Computed values

We ran r2SCAN meta-GGA on V4P3 (space group Cmcm) and found that its energy of formation is -0.94 eV per atom.
We ran r2SCAN meta-GGA on Y$_{2}$Cu$_{3}$Si (space group Pmm2) and found that its density is 5.97 g/cm³, its energy above competing phases is 47 meV/atom, its cohesive energy is 4.54 eV/atom and its states at Fermi level is 0.58 per eV per atom.
When Ra3SiO (space group Pnma) is calculated with HSE06 hybrid DFT, the net moment is 0.00 μB per atom.
When LaAl5 (space group P6/mmm) is calculated with r2SCAN meta-GGA, the shear modulus is 37 GPa and the Young's modulus is 95 GPa.
We ran an estimate of Ce³⁺'s light (PBEsol ΔSCF and a learned potential's force constants) on Sr$_{2}$BN$_{2}$I (space group P2$_{1}$/m) and found that its estimated Stokes shift of Ce³⁺ is 0.31 eV and its estimated width of each of Ce³⁺'s two emission bands at 300 K is 233 meV.
When Tm2InTe (space group Cmcm) is calculated with r²SCAN+rVV10, the volume is 26.9 Å³ per atom.
We ran the study of a defect (r²SCAN, against HSE06's band edges) on interstitial Al (Al_{i}) in Hg2Ge2AsP3 (space group C2, monoclinic) and found that its defect's formation energy in mid-gap, under the growth that favours it is 2.74 eV and its interstitial's formation energy in mid-gap, from its element is 1.26 eV.
When Ag$_{4}$Ir$_{3}$V(SO$_{4}$)$_{8}$ (space group P$\bar{1}$) is calculated with r²SCANh (remark: the magnetic order is undecided), the net moment is 0.04 μB per atom.
We ran r2SCAN meta-GGA on Ca2ZrSi4O12 (space group P21/m) and found that its bulk modulus is 93 GPa.
When gold(III) phosphate (space group C2/c) is calculated with r2SCAN meta-GGA, the density is 5.70 g/cm³, the energy above competing phases is -123 meV/atom and the cohesive energy is 4.46 eV/atom.
In the lab, CdIn2Se4 (β, I-4) shows a density of 5.54 g/cm³. We ran r²SCAN+rVV10 on defect chalcopyrite CdIn2Se4 (space group I-4) (no spin) and found that its density is 5.46 g/cm³ and its cohesive energy is 3.20 eV/atom.
We ran HSE06 hybrid DFT on La$_{36}$W$_{5}$AsO$_{72}$ (space group P$\bar{1}$) and found that its theoretical band gap is 0.87 eV.